formula & space group & case & theory & remark & result & measured \\
\hline
VSSe & #156 & two-dimensional (2D) nanosheet, 3 layers & RPBE & - & density of states within about 0.2 eV of the Fermi level 0.762 states/eV per atom & - \\
W3Ge2Si4 & #12 & (010) surface, 4.6 Å film & GGA-PBEsol & - & surface energy 2.14 J/m² & - \\
FeTeS & P21/c & - & MACE-MPA-0 (machine-learned potential) & - & lowest optical phonon at the zone centre (negative if imaginary) 81.11 cm⁻¹ & - \\
B2 MgY & Pm-3m & - & r2SCAN meta-GGA & doubtful: it includes the strain energy of another functional's geometry & formation energy -0.13 eV per atom & formation enthalpy -25.3 kJ/mol (by calorimetry) \\
Ti-Mo-Cu compound TiMoCu2 & #31 & (100) surface, 8.8 Å film & vdW-DF & - & calculated band gap 0.00 eV & - \\
HfSiO4 & #65 & neutral Si vacancy, 24-atom cell & r2SCAN meta-GGA & - & calculated widest gap near the Fermi level 2.676 eV; calculated gap between filled and empty levels 0.000 eV & undoped HfSiO4 (amorphous): band gap 6.0 eV \\
CdAl & R-3m & (10-10) surface, 6.0 Å film & PBEsol+D3(BJ) & doubtful & density of states within about 0.2 eV of the Fermi level 0.500 states/eV per atom & - \\
Sn2S3Se & #11 & two-dimensional (2D) nanosheet, 1 layer & r²SCAN+D3(BJ) & - & formation energy -0.47 eV per atom & - \\
CrGeTe2 & #58 & (001) surface, 6.1 Å film & DFT-LDA & - & density of states within about 0.2 eV of the Fermi level 0.511 states/eV per atom; spin polarisation near the Fermi level 51.19 %; largest spin moment on one atom 3.918 μB & - \\
1T-VTe2 & - & two-dimensional (2D) nanosheet, 2 layers & r²SCAN+rVV10 & - & work function 5.03 eV & VTe2 (P-3m1): work function 4.7 eV (film, 1 layer, (001) face, 300 K, synchrotron photoemission) \\
Ti2HfCN2 & #164 & - & SevenNet-l3i5 (machine-learned potential) & - & elastic constant C44 155.4 GPa; Poisson's ratio (Hill average) 0.244; longitudinal speed of sound in a polycrystal 7.170 km/s; transverse speed of sound in a polycrystal 4.174 km/s; elastic Debye temperature 627.1 K & - \\
CuPt-type InGaP2 & - & - & PBE+D3(BJ) & - & calculated widest gap near the Fermi level 0.532 eV; calculated gap between filled and empty levels 0.532 eV & band gap 1.85 eV (CuPt-ordered, 298 K, ordered alloy, smallest gap observed) \\
ScBiGa2O6 (scandium bismuth gallium oxide) & #146 & - & GGA-PBEsol & - & hole mass (harmonic mean over directions) 1.935 m_e; shear modulus (Hill average) 65.51 GPa; Young's modulus (Hill average) 172.1 GPa; elastic constant C11 286.8 GPa; elastic constant C12 148.5 GPa; elastic constant C13 87.24 GPa & - \\
SiC & #194 & (10-10) surface, 5.0 Å film & PBE+D3(BJ) & doubtful: it includes the strain energy of another functional's geometry & surface energy 3.25 J/m² & SiC (phase not stated): mean surface energy 2.8 J/m² (ceramic) \\
BaCO3 & #62 & (001) surface, 4.4 Å film & PBE+D3 & - & ionization potential 4.45 eV & - \\
Zr-Cu-Cd compound ZrCu2Cd & #225 & (110) surface, 4.5 Å film & GGA-PBE & - & mean distance to the nearest neighbour 2.745 Å; distance between the film's outermost nuclei 2.891 Å; shortest distance between two atoms 2.682 Å & - \\